{"compound": "Mg2TiSiO6", "space_group": "R3, #146", "method": "PBE", "static dielectric constant κ": 14.8}
{"compound": "PbSi4C3Ge2", "space_group": "I-4m2, #119", "method": "MACE-MPA-0 (machine-learned potential)", "remark": "doubtful: it relaxed to a cell whose proportions differ from the given one's by over 8%", "G_VRH [GPa]": 38.32, "aggregate Young's modulus Y (VRH) [GPa]": 103.0, "elastic stiffness coefficient c11 [GPa]": 158.7, "elastic stiffness coefficient c12 [GPa]": 60.49, "elastic stiffness coefficient c13 [GPa]": 99.08, "elastic stiffness coefficient c33 [GPa]": 173.0}
{"compound": "WMoSi4", "space_group": "C2/m, #12", "method": "PBEsol", "minimum first-shell distance around W [Å]": 2.609, "maximum first-shell bond length around tungsten [Å]": 2.620}
{"compound": "Co6Pd", "space_group": "P-3m1", "system": "-1.5% biaxial strain in the (0001) plane", "method": "PBEsol", "volume per atom [Å^3/atom]": 10.8}
{"compound": "HgCdSeTe", "space_group": "Pmm2", "system": "on the lattice of HgZnSeTe", "method": "LDA", "calculated bandgap [eV]": 0.00}
{"compound": "Y2GaInN4", "space_group": "R3m, #160", "system": "keeping the Y2ScInN4 lattice", "method": "LAK", "electron effective mass m* [m0]": 0.38}
{"compound": "rock-salt tin selenide", "space_group": "Fm-3m, #225", "method": "LDA", "incompressibility [GPa]": 60, "measured": "SnSe (GeS-type orthorhombic (Phase I), Pnma): bulk modulus = 39.8 GPa (powder, 300 K, EOS fit to synchrotron XRD P-V data)"}
{"compound": "NiPdSi2", "space_group": "P2_1/m, #11", "method": "RPBE", "DOS near EF (about ±0.2 eV) [states/eV per atom]": 0.354}
{"compound": "MoGeSi", "space_group": "Pnma, #62", "system": "+2.4% biaxial strain parallel to (001)", "method": "PBEsol", "DOS near EF (about ±0.4 eV) [states/eV per atom]": 0.122, "strain energy [meV per atom]": 19.46, "average in-plane stress (tensile positive) [GPa]": 8.526}
{"compound": "Sc2Ge2Te5", "space_group": "P-3m1, #164", "system": "+4.5% biaxial strain parallel to (0001)", "method": "PBEsol0", "calculated lowest direct band-gap energy E_dir [eV]": 1.512}
{"compound": "dimolybdenum nitride", "space_group": "R-3m, #166", "system": "+1.5% uniaxial strain parallel to [0001]", "method": "PBE", "DOS near EF (about ±0.2 eV) [states/eV per atom]": 0.562, "mean Fermi velocity ⟨vF⟩ [10⁵ m/s]": 4.053}
{"compound": "GeSi2N4", "space_group": "P2_1/m, #11", "system": "-1% biaxial strain parallel to (001)", "method": "PBE", "strain energy [meV per atom]": 2.967, "average in-plane stress (tensile positive) [GPa]": -4.167}
{"compound": "calcium phosphide", "space_group": "P-3m1, #164", "method": "r2SCAN+D3(BJ)", "calculated lowest direct band-gap energy E_dir [eV]": 2.521}
{"compound": "RuPd2NiSi4", "space_group": "Pm, #6", "method": "PET-OMat-S (machine-learned potential)", "remark": "without LO-TO splitting", "highest phonon wavenumber at q = 0 (without LO–TO splitting) [cm⁻¹]": 427}
{"compound": "L12 LuAl3", "system": "+2% (001) biaxial strain, out-of-plane dimension fixed", "method": "PBE", "remark": "doubtful", "mean Fermi velocity ⟨vF⟩ [10⁵ m/s]": 6.589}
{"compound": "Mn3RhN", "space_group": "Pm-3m, #221", "system": "at a pressure of 3 GPa", "method": "LDA", "remark": "without LO-TO splitting", "highest phonon wavenumber at q = 0 (without LO–TO splitting) [cm⁻¹]": 633}
{"compound": "Ta2Re2S7Se", "space_group": "P3m1, #156", "method": "PBE+D3(BJ)", "volume per atom [Å^3/atom]": 18.1}
{"compound": "Al4SbAs3", "space_group": "P-43m, #215", "system": "+1.5% uniaxial strain parallel to [001]", "method": "PBE", "hole effective mass mh* harmonically averaged over directions [m0]": 0.186, "strain energy [meV per atom]": 1.186, "applied uniaxial stress (σ > 0 for tension) [GPa]": 1.041}
{"compound": "TaCoTi", "space_group": "P3m1, #156", "method": "MACE-MPA-0 (machine-learned potential)", "ΔHf [eV/atom]": -0.01}
{"compound": "HfSiC2", "space_group": "R3m, #160", "method": "PET-OMat-S (machine-learned potential)", "lowest ω_opt(Γ) (< 0 if imaginary) [cm⁻¹]": 128.4}
{"compound": "SrCdAsI", "space_group": "Pmm2, #25", "method": "PBEsol0", "calculated lowest direct band-gap energy E_dir [eV]": 2.591}
{"compound": "Al2HfZrSi2", "space_group": "P-3m1, #164", "method": "PBE", "ΔHf [eV/atom]": -0.29}
{"compound": "Cs2FeS2", "space_group": "Ibam, #72", "method": "LDA", "volume per atom [Å^3/atom]": 28.6}
{"compound": "WTiO4", "space_group": "Pnc2, #30", "method": "PBEsol", "volume per atom [Å^3/atom]": 10.7}
{"compound": "KBiTiO4", "space_group": "P4/nmm, #129", "method": "SCAN", "hole effective mass mh* harmonically averaged over directions [m0]": 0.950}
{"compound": "cadmium indium sulfide", "space_group": "Ama2, #40", "method": "r2SCAN", "volume per atom [Å^3/atom]": 26.2, "measured": "CdIn2S4 (Fd-3m): volume = 22.48 Å³/atom (diffraction)"}
{"compound": "PtHg2", "space_group": "P4/mmm, #123", "system": "ε = +3% along [110], all other strain components zero", "method": "PBEsol", "remark": "without LO-TO splitting", "highest phonon wavenumber at q = 0 (without LO–TO splitting) [cm⁻¹]": 156}
{"compound": "GeSn3S5Se3", "space_group": "Pm, #6", "system": "+0.8% biaxial strain parallel to (001)", "method": "PBE+D3(BJ)", "strain energy [meV per atom]": 1.176, "average in-plane stress (tensile positive) [GPa]": 1.071}
{"compound": "VSiC2", "space_group": "P3m1, #156", "system": "FM state", "method": "PBEsol", "DOS near EF (about ±0.4 eV) [states/eV per atom]": 0.520, "spin polarisation of the electronic states near the Fermi level [%]": 12.78, "largest single-site spin moment (m_max) [μ_B]": 0.429}
{"compound": "Nb2AlC", "space_group": "P6_3/mmc, #194", "system": "keeping the Zr2AlC lattice", "method": "PBEsol", "DOS near EF (about ±0.2 eV) [states/eV per atom]": 0.482}
{"compound": "Mg3ZnO4", "space_group": "C2/m", "system": "-2.4% biaxial strain in the (001) plane", "method": "vdW-DF-C09", "electron effective mass m* [m0]": 0.32}
{"compound": "CaBe2Ge2-type ThNi2P2", "method": "PBEsol", "incompressibility [GPa]": 178}